Computed values

[DFT (PBEsol)] Zn5S2Se2Te (#119), uniaxially strained by +3% along [001], zero transverse strain: minimum optical phonon frequency ω_min at the Γ point (imaginary modes negative) = 46.82 cm-1
[Tersoff (force field)] elemental silicon-III: arithmetic mean of the Voigt and Reuss shear moduli = 41.75 GPa, VRH Young's modulus = 109.3 GPa, relative energy ΔE vs. the lonsdaleite-type polymorph = 245.3 meV atom⁻¹, νH = 0.310, Vickers hardness HV from an empirical formula = 6.304 GPa, polycrystalline longitudinal elastic wave velocity vl = 7.715 km/s; vs observed: Si (Fd-3m): shear modulus = 66.7 GPa (298 K, Voigt-Reuss-Hill average), longitudinal speed of sound = 8.95 km/s (298 K, isotropic average from elastic moduli); Si (cubic, Fd-3m): Knoop hardness = 1150 kgf/mm² (298 K); Si (diamond cubic, Fd-3m): Poisson's ratio = 0.28 (300 K, (100) orientation); Si (phase not stated): Young's modulus = 160 GPa (polycrystal, microscale structure)
[DFT (PBEsol)] AlNbO4 (aluminum orthoniobate) (#13) (remark: doubtful): direction-averaged hole mass mh (harmonic mean) = 2.207 mₑ
[rev-vdW-DF2] galena (lead monosulfide): calculated band gap = 0.39 eV; vs observed: band gap = 0.4 eV (298 K)
[DFT (PBE)] PtAgCuAl (#47): unit-cell edge length a = 3.634 Å, cell parameter along the b axis = 3.900 Å, c-axis lattice parameter = 4.179 Å, ρ = 11.03 g/cc, mean NN distance = 2.665 Å
[DFT (PBE)] antiperovskite Fe3PdN, biaxial ε∥ = +2.4%, (001) plane: atomic volume = 11.8 A^3/atom
[DFT (r2SCAN)] NaZn2BO3F2 (#167), external pressure of 5 GPa: calculated band gap = 3.64 eV
[HSE06@PBE] Al3GaSb2As2 (#35), biaxial ε∥ = +3.6%, (001) plane: calculated Eg^dir = 0.835 eV
[hybrid DFT (HSE06)] Na3H6TaO7 (#146), +2.4% equibiaxial strain in (0001), other strain components zero: calculated Eg^dir = 6.029 eV
[DFT (PBEsol)] ZrGeSi (#15): ⟨d⟩ from the Zr site to its 10 NNs = 2.852 Å
[PET-MAD-S 1.6 (machine-learned potential)] WC-type niobium(III) nitride: bulk elastic modulus = 258 GPa; vs observed: NbN (hexagonal epsilon, P63/mmc): bulk modulus = 373 GPa (ceramic, 300 K, ultrasonic measurements)
[DFT-LDA] Y3Al5N8 (Cmm2): atomic volume = 10.5 A^3/atom
[DFT-LDA] Hf3Ti5Si8 (Pmm2), at 10 GPa: atomic volume = 14.0 A^3/atom
[DFT (PBEsol)] half-Heusler titanium cobalt antimonide, -3% equibiaxial strain in (111), other strain components zero: static relative permittivity = 28.2
[DFT (PBEsol)] NaScZr2O6 (#123): formation enthalpy = -2.92 eV/atom
[DFT (PBE)] HgZn3S4 (#156), +1.5% equibiaxial strain in (0001), other strain components zero (remark: doubtful): mean clamped-ion dielectric constant = 6.949, orientationally averaged refractive index in the long-wavelength limit = 2.636
[DFT (PBEsol)] Ni3Cu (#47): atomic volume = 10.5 A^3/atom
[AM05] Hf3W3Ga2 (#155), biaxial ε∥ = +1.5%, (0001) plane: near-Fermi-level density of states (DOS, window half-width ≈ 0.2 eV) = 0.996 states/eV per atom
[DFT (PBE)] RuNi (#166): near-Fermi-level density of states (DOS, window half-width ≈ 0.2 eV) = 1.394 states/eV per atom, average band velocity magnitude at EF = 3.557 10⁵ m/s
[DFT (PBEsol)] WMoS4, isolated sheet, lattice fixed to that of WMoSe4: ionization energy = 5.66 eV
[PET-MAD-S 1.6 (machine-learned potential)] PbGa (Pm-3m): energy per atom referenced to the I-4m2 structure = -18.16 meV atom⁻¹
[SevenNet-l3i5 (machine-learned potential)] cubic calcium hafnium oxide: atomic volume = 13.8 A^3/atom
[PBEsol+D3] trigonal Te (P3121), +3% biaxial strain in the (0001) plane: atomic volume = 32.5 A^3/atom; vs observed: unstrained Te (P3121): volume = 33.99 Å³/atom (diffraction)
[DFT (PBE)] GeSe (germanium(II) selenide), isolated sheet, strained +0.75% along both in-plane axes: electron affinity (EA) = 3.43 eV
[DFT (PBEsol)] Mg2CdCaS4 (#8): static relative permittivity = 7.4
[DFT (PBE)] Hf2IrAgSn2 (#160): calculated Eg^dir = 1.244 eV
[GW (G₀W₀@PBE)] LaScO3 (lanthanum scandium oxide) (#156), external pressure of 2 GPa: calculated Eg^dir = 5.630 eV; vs observed: LaScO3 (Pnma) at ambient pressure: band gap = 6.0 eV (onset of optical conductivity)
[DFT (PBE)] Al6Se5S, isolated sheet (remark: doubtful): me* = 0.51 mₑ
[DFT (PBEsol)] Na2LiAlH6 (Fm-3m), +2% uniaxial strain along [110], other dimensions held: mean NN distance = 1.932 Å, shortest center-to-vertex distance in the Al coordination polyhedron = 1.748 Å, first-shell Al bond distance (max.) = 1.758 Å
[DFT-LDA] Cs2Nb2I3Br3 (#38): unit-cell edge length a = 5.750 Å, cell parameter along the b axis = 7.988 Å, c-axis lattice parameter = 14.08 Å, ρ = 5.504 g/cc, mean NN distance = 2.865 Å, shortest center-to-vertex distance in the Br coordination polyhedron = 2.670 Å
[LAK] Cd5HgTe6 (#12), external pressure of 1 GPa (remark: doubtful): near-Fermi-level density of states (DOS, window half-width ≈ 0.4 eV) = 0.149 states/eV per atom
[ADP (force field)] ZrNb5 (P2/m), +1.5% uniaxial strain along [010]: E(ε) − E(0) = 1.359 meV atom⁻¹, uniaxial stress (tension positive) = 1.605 GPa